{"formula": "RbHgF4", "sg": "C2/c", "xc": "r²SCAN", "mean atomic volume [Å³/atom]": 18}
{"formula": "Ba2NpCl8", "sg": "No. 12", "xc": "r2SCAN+rVV10", "formation energy [eV per atom]": -2.6}
{"formula": "TlAg6F12", "sg": "No. 148", "xc": "r²SCAN", "effective density of states in the valence band at 300 K [cm^-3]": 8.8e+20, "spacing between the uppermost valence band and the next one of like spin [eV]": 0.00, "absolute VBM↑–VBM↓ separation [eV]": 0.39}
{"formula": "Bi6ZrO8(PO4)2", "sg": "C2", "xc": "HSE", "calculated Eg [eV]": 4.1}
{"formula": "Rh5Ge7", "sg": "No. 107", "xc": "r²SCAN", "minimum Rh–Ge interatomic distance [Å]": 2.37}
{"formula": "AgV2S4", "sg": "P3m1", "xc": "r2SCAN+rVV10", "mean atomic volume [Å³/atom]": 17}
{"formula": "SrBi2O4", "sg": "No. 166", "xc": "HSE", "calculated Eg [eV]": 3.2}
{"formula": "URhAl", "sg": "No. 189", "xc": "r²SCAN", "net spin moment [Bohr magnetons per atom]": 0.0, "experiment": "saturation moment per atom 0.35 μB (single crystal, 2 K, SQUID magnetometry)"}
{"formula": "Ni4Pt7", "sg": "P-1", "xc": "r²SCAN", "unsigned on-site spin magnetic moment (Ni, w/ SOC) [Bohr magnetons]": 1.01, "unsigned on-site spin magnetic moment (Pt, w/ SOC) [Bohr magnetons]": 0.31, "net spin magnetisation including spin-orbit coupling [μB per formula unit]": 5.83}
{"formula": "Rb2NbO3F", "sg": "No. 107", "xc": "r2SCAN shifted to the HSE06 gap", "long-wavelength limit of the optical refractive index n∞": 1.87, "high-frequency dielectric constant ε∞": 3.50, "refractive index n (λ = 589 nm)": 1.92, "long-wavelength birefringence": 0.092, "optical anisotropy Δn (589 nm)": 0.121, "Abbe coefficient": 23}
{"formula": "Cu3Au-type Mn3Sb", "xc": "r²SCAN", "NN Mn–Mn separation [Å]": 2.84, "minimum Mn–Sb interatomic distance [Å]": 2.84}
{"formula": "Ni5Sn3", "sg": "C2/c", "xc": "r²SCAN", "mean atoms-in-molecules (AIM) charge on Ni [e]": -0.26, "mean atoms-in-molecules (AIM) charge on Sn [e]": 0.44}
{"formula": "Li2MnPuSe4", "sg": "No. 10", "xc": "HSE", "calculated smallest direct gap [eV]": 0.28}
{"formula": "SrPt4Sb6", "sg": "No. 15", "xc": "r²SCAN", "mean atomic volume [Å³/atom]": 25}
{"formula": "NbCo3B2", "sg": "P6/mmm", "xc": "r²SCAN", "compression modulus [GPa]": 292}
{"formula": "CaCu2Ga", "sg": "No. 194", "xc": "r²SCAN", "minimum Cu–Ga interatomic distance [Å]": 2.45, "minimum Ca–Cu interatomic distance [Å]": 2.87}
{"formula": "Bi2CdCoO6", "sg": "No. 1", "xc": "r2SCAN+U", "formation energy [eV per atom]": -1.2}
{"formula": "Mg2NbRh5B2", "sg": "No. 127", "xc": "r²SCAN", "reflectance at 450 nm [%]": 52, "reflectance at 550 nm [%]": 48, "reflectance at 633 nm [%]": 48, "reflectance at 650 nm [%]": 49}
{"formula": "Sr3Cu2O4Cl2", "sg": "No. 139", "xc": "r2SCAN shifted to the HSE06 gap", "no(589 nm)": 2.45, "refractive index at 589 nm for light polarized along c": 1.87}
{"formula": "SrMgGe2O6", "sg": "No. 15", "xc": "r²SCAN", "band gap pressure coefficient [meV/GPa]": 27.4, "calculated band-gap deformation potential dE_g/d ln V [eV]": -1.77, "K [GPa]": 64.6}
{"formula": "Ba8Pd3Au2", "sg": "No. 65", "xc": "r²SCAN", "plasma frequency ωp [eV]": 2.26, "√⟨v_F²⟩ [×10⁵ m/s]": 3.31, "ρ·λ [×10⁻¹⁶ Ω m²]": 35.2, "smallest principal plasma frequency [eV]": 2.13, "ħω_p (max) [eV]": 2.33, "resistivity–mean free path product along the best axis [×10⁻¹⁶ Ω m²]": 33.4}
{"formula": "YbMg2Cu9", "sg": "No. 194", "xc": "r²SCAN", "ε2^inter(3 eV)": 7.2, "ε2^inter(5 eV)": 4.6}
{"formula": "C20H25NO5", "sg": "No. 1", "xc": "r2SCAN+rVV10", "mean atomic volume [Å³/atom]": 8}
{"formula": "CoRh2", "sg": "No. 164", "xc": "r²SCAN", "formation energy [eV per atom]": 0.0}